Simulation summary

Within PBEsol, Cu5MoNbTi (space group #123) is found to have a wavenumber of the lowest-lying optical phonon at the Brillouin zone centre (negative if imaginary) of 132.8 cm-1, a basal-plane resistivity due to electron-phonon scattering at 300 K of 22.87 uOhm cm, a phonon-induced electrical resistivity in the c direction at 300 K of 127.7 uOhm cm, an electron-phonon mass enhancement parameter λ of 0.382 and an electron mean free path (EMFP) at 300 K of 4.297 nm.
RhTeY (space group #216) was studied in SevenNet-0 (machine-learned potential), where its wavenumber of the lowest-lying optical phonon at the Brillouin zone centre (negative if imaginary) equals 131.0 cm-1.
Within SevenNet-0 (machine-learned potential), ordered LiSn0.5Ge0.5Se1.5S0.5 (space group #8) (-0.8% (100) biaxial strain) is found to have a strain energy of 0.473 meV/atom and a mean in-plane stress σ_∥ (positive = tensile) of -0.399 GPa.
HfIrRuTl (space group #216) was studied in PET-OMAD-S (machine-learned potential), where its atomic volume equals 16.8 Å³/atom.
Mg2Zn3S4Te (space group R3m) (-1.5% biaxial strain in the (0001) plane) was studied in SevenNet-0 (machine-learned potential), where its strain energy equals 3.482 meV/atom and its mean in-plane stress σ_∥ (positive = tensile) equals -1.630 GPa.
Within r²SCAN, In2LuN4Sc (space group #166) is found to have a ρ_calc of 8.349 g/cm³, a mean nearest-neighbour distance of 2.316 Å, an a of 3.315 Å, a c of 31.69 Å and an average nearest-neighbor distance at the 6-coordinate Lu site of 2.334 Å.
CGe3 (space group #160) was studied in LDA, where its transverse wave speed c_T in a polycrystalline solid equals 2.943 km s⁻¹ and its θ_D^el equals 382.1 K.
Within PBEsol, Y3As2Bi (space group P-3m1) (-1.6% biaxial strain in the (0001) plane) is found to have a wavenumber of the lowest-lying optical phonon at the Brillouin zone centre (negative if imaginary) of 83.26 cm-1.
Co6LuScTi4 (space group #139) (pressure: 7.5 GPa) was studied in r²SCAN, where its wavenumber of the lowest-lying optical phonon at the Brillouin zone centre (negative if imaginary) equals 100.0 cm-1.
Cu2O3Sr (space group #59) was studied in PBEsol (remark: without LO-TO splitting), where its top zone-centre optical mode equals 620 cm-1.
Within r²SCAN, Ga2NiRh3 (space group #164) (shear strain of +2.25% between the [0001] and [11-20] directions) (remark: without LO-TO splitting) is found to have a top zone-centre optical mode of 244 cm-1.
ordered Sc0.25Ga0.25Al0.5N (space group #111) (+1% (001) biaxial strain) was studied in PBEsol (remark: without LO-TO splitting), where its top zone-centre optical mode equals 694 cm-1.
Within PBEsol, ordered Mg0.2Cd0.4Zn0.4O (space group #160) is found to have a wavenumber of the lowest-lying optical phonon at the Brillouin zone centre (negative if imaginary) of 33.72 cm-1, an average lattice thermal conductivity at 300 K of 11.51 W m-1 K-1, a basal-plane (⊥ c) lattice thermal conductivity at T = 300 K of 15.05 W m-1 K-1 and a directionally averaged lattice thermal conductivity at 300 K without isotope scattering of 12.09 W m-1 K-1.
Be3Se4Zn (space group #215) (pressure: 2.5 GPa) was studied in PET-OMat-S (machine-learned potential), where its atomic volume equals 18.2 Å³/atom.
ordered PbGe0.4Si0.6 (space group #44) (using the Sn5Ge2Si3 cell parameters) was studied in SG4, where its theoretical energy gap equals 0.00 eV.
O4SeTe (space group #26) was studied in rVV10, where its E_f equals -0.93 eV/atom.
Hf2Nb2CN3 (space group P4/mmm) was studied in r2SCAN-L, where its electronic density of states near the Fermi level (within about 0.2 eV) equals 0.435 states/eV per atom.
Within rev-vdW-DF2, Ba2In3Mg (space group #8) (pressure: 1 GPa) is found to have an electronic density of states near the Fermi level (within about 0.2 eV) of 0.530 states/eV per atom.
RbSeTl (space group #160) was studied in HSE06, where its c13 equals 11.11 GPa, its c33 equals 19.62 GPa, its c44 equals 8.17 GPa, its Poisson's ratio (Hill) equals 0.298, its longitudinal wave velocity of the polycrystalline aggregate equals 2.010 km s⁻¹ and its transverse wave speed c_T in a polycrystalline solid equals 1.077 km s⁻¹.
Within r²SCAN, ordered Mg0.25Zn0.75O (space group #215) is found to have an average lattice thermal conductivity at 300 K of 33.67 W m-1 K-1 and a directionally averaged lattice thermal conductivity at 300 K without isotope scattering of 36.54 W m-1 K-1.
GePb2Te3 (space group #164) was studied in PBEsol, where its theoretical energy gap equals 0.50 eV.
AuHfNbTa (space group #216) was studied in HSE06, where its theoretical energy gap equals 0.00 eV.
KAlSiO4 (space group I-4) (+3.6% biaxial strain in the (110) plane, other dimensions held) was studied in r²SCAN, where its wavenumber of the lowest-lying optical phonon at the Brillouin zone centre (negative if imaginary) equals 53.20 cm-1, its direction-averaged optical dielectric constant equals 2.210 and its polarization-averaged long-wavelength refractive index equals 1.487. Experiment gives unstrained KAlSiO4 (kalsilite, P63) a refractive index of 1.54 (at 589 nm, anisotropic crystal).
delafossite AgInO2 (space group R-3m) was studied in PBEsol (remark: without LO-TO splitting), where its top zone-centre optical mode equals 601 cm-1. In experiments on AgInO2 (R-3m), the highest zone-centre phonon is 614 cm⁻¹ (3-layer polytype, powder, Raman).
Ba2H2Se (space group #139) (+0.5% (100) biaxial strain) was studied in WC, where its atomic volume equals 23.6 Å³/atom.
Cl4Rb2Zn (space group #139) (using the Rb2CdCl4 cell parameters) was studied in LDA+U, where its theoretical energy gap equals 3.14 eV.
Within rev-vdW-DF2, AlPSeSi (space group #156) is found to have a wavenumber of the lowest-lying optical phonon at the Brillouin zone centre (negative if imaginary) of 78.54 cm-1.
Within PET-OMAD-S (machine-learned potential), As2BaCdSr (space group #36) (remark: without LO-TO splitting) is found to have a top zone-centre optical mode of 175 cm-1.
Within rVV10, Ba2Cl3S3SrTl3 (space group #8) is found to have a conduction-band effective mass of 0.34 m0.
Within PBEsol, AsCoPd (space group #216) is found to have a bulk modulus B of 177 GPa.
Nb2WCN2 (space group Amm2) was studied in HSE12+SOC, where its atomic volume equals 10.6 Å³/atom.
Ba2O6TaTl (space group #225) was studied in SCAN+rVV10, where its atomic volume equals 14.8 Å³/atom.